Computed values

Formula  Space group  Case  Theory  Remark  Volume [Å³/atom]  lab value
PbSi3C  C2/m  at 4 GPa  rev-vdW-DF2  -  17.4  -
Li2CoTiO4  P1  P1-type ordering  GGA-PBE  not the ground state  9.1  -
HfNbN2  P-6m2  -  GGA-PBEsol  -  10.9  -
wurtzite indium antimonide  P63mc  -  PET-MAD-S 1.6 (machine-learned potential)  -  35.0  InSb (F-43m): volume = 34.12 Å³/atom (diffraction)
ordered InP0.5As0.5  Pmm2  ε_biax = +4.5% in the (001) plane  GGA-PBEsol  -  27.7  -
IrNi3GeSi3  Pm  ε_biax = -1.5% in the (001) plane  PET-MAD-S 1.6 (machine-learned potential)  -  12.8  -
ThCr2Si2-type BaRh2As2  -  uniaxial strain ∥ [100]: -1%  PW91  -  21.8  -
ordered InGa0.5Al0.5O3  P-6m2  ε_biax = +0.5% in the (0001) plane  GGA-PBEsol  -  11.3  -